r²SCAN predicts that BaCaIn2Al2Te8 [P422] (-2% biaxial strain in the (001) plane) has an average volume per atom of 35 Å³/atom.
PBEsol predicts that LiBiTi₂O₆ [P4mm, tetragonal] has a wavenumber of the lowest-lying optical phonon at the Brillouin zone centre (negative if imaginary) of 56.44 cm^-1, a relative permittivity εr (electronic contribution, averaged over directions) of 5.434, a zero-frequency electronic refractive index (directional average) of 2.331 and an optical birefringence (extraordinary minus ordinary) of -0.061.
LDA predicts that SrAg₃Ga₂ [P6/mmm, hexagonal] (at the lattice parameters of SrPt₃Ga₂) has a DOS within ~0.2 eV of EF of 0.504 states/eV per atom.
In the lab, Co2N (Pnnm) shows a volume of 9.52 Å³/atom (diffraction). PET-OMat-S (machine-learned potential) predicts that Co2N [Pnnm] has an average volume per atom of 9 Å³/atom.
r²SCAN predicts that Ga₆N₂P₂SbAs [P1, triclinic] has an average volume per atom of 18 Å³/atom.
PET-MAD-S 1.6 (machine-learned potential) predicts that Rb₂NaInICl₃ [Pm, monoclinic] (remark: doubtful: the cell and its end members may not have kept one structure) has a ΔE_mix vs. P2/m Rb₂NaInI₄ and P2/m Rb₂NaInCl₄ of 3.792 meV atom⁻¹.
r²SCAN gives tetragonal SrHfO₃ ((110)-plane biaxial strain: +1.5%) an average volume per atom of 14 Å³/atom.
r²SCAN gives ordered HfTa₀.₅Nb₀.₅C₂ [P2/m, monoclinic] (at the lattice parameters of Ti₂TaNbC₄) a ⟨dNN⟩ of 2.188 Å and a mean distance d_avg of the 6 nearest atoms from the Hf site of 2.224 Å.
r²SCAN predicts that Lu₇InO₁₂ [Pm, monoclinic] has a calculated VBM–CBM gap of 2.9 eV.
PBEsol gives LaAu₃Cu₂ [P6/mmm, hexagonal] an average volume per atom of 18 Å³/atom.
optB86b-vdW gives MgWPd₆ [P4/mmm, tetragonal] a DOS within ~0.2 eV of EF of 0.390 states/eV per atom.
rVV10 predicts that LiSnAs [R3̄m, rhombohedral] has a wavenumber of the lowest-lying optical phonon at the Brillouin zone centre (negative if imaginary) of 50.74 cm^-1.
PBEsol predicts that Hf₂TiMnAl₃ [P6mm, hexagonal] (ε_[112̄0] = +2%, uniaxial) has a wavenumber of the lowest-lying optical phonon at the Brillouin zone centre (negative if imaginary) of 109.2 cm^-1.
LDA gives Au5SiP [P4/mmm] a formation enthalpy of 0.2 eV per atom.
PBEsol gives NbTi₂SiC₄ [P3m1, trigonal] a DOS within ~0.2 eV of EF of 0.324 states/eV per atom, a modulus of rigidity (Hill average) of 48.49 GPa, a Young's modulus (Voigt–Reuss–Hill average) of 133.9 GPa, an elastic modulus C11 of 287.2 GPa, an elastic modulus C12 of 130.8 GPa and an elastic modulus C13 of 140.8 GPa.
Experimentally, UNBr (P4/nmm) has a volume of 20.61 Å³/atom (diffraction). PBEsol predicts that UNBr [P4/nmm, tetragonal] has an average volume per atom of 20 Å³/atom.
LDA gives MgSiAs₂ [Pna2₁, orthorhombic] an average volume per atom of 23 Å³/atom.
GLLB-SC gives solid hydrogen peroxide (HO) ((110)-plane biaxial strain: +1.6%) a calculated VBM–CBM gap of 8.1 eV.
HSE06 gives BaPd₂Ag₄ [I4/mmm, tetragonal] a wavenumber of the lowest-lying optical phonon at the Brillouin zone centre (negative if imaginary) of 59.52 cm^-1.
HSE06 predicts that WC-type ZrTe (ε_[112̄0] = -1.5%, uniaxial) has an energy difference ΔE with respect to the unstrained lattice of 1.705 meV atom⁻¹ and a uniaxial stress (+ tensile, − compressive) of -1.645 GPa.
PBEsol gives ordered CsKS₀.₅Se₀.₅ [R3m, rhombohedral] a highest zone-center phonon frequency of the computed cell of 168.3 cm^-1 and a ΔE_mix vs. R3̄m Cs₄SSe and R3̄m K₄SSe of 35.59 meV atom⁻¹.
PBEsol predicts that MgLa₂SiO₆ [I4/m, tetragonal] (remark: without LO-TO splitting) has an ω_max(Γ) of 762 cm^-1.
r²SCAN gives ordered Ba₀.₅Sr₀.₅Te [P4/mmm, tetragonal] (ε_[001] = +1%, uniaxial) a cell length a of 4.875 Å, a unit-cell parameter c of 6.970 Å, a mass density of 4.814 g/cm^3, a ⟨dNN⟩ of 3.447 Å, a minimum distance from Sr to its nearest neighbors of 3.447 Å and a distance from strontium to the furthest atom in its first coordination sphere of 3.485 Å.
r²SCAN gives VO2 [Fm-3m] (on the lattice of CrO2) a ⟨dNN⟩ of 2.023 Å and a mean distance d_avg of the 8 nearest atoms from the V site of 2.023 Å.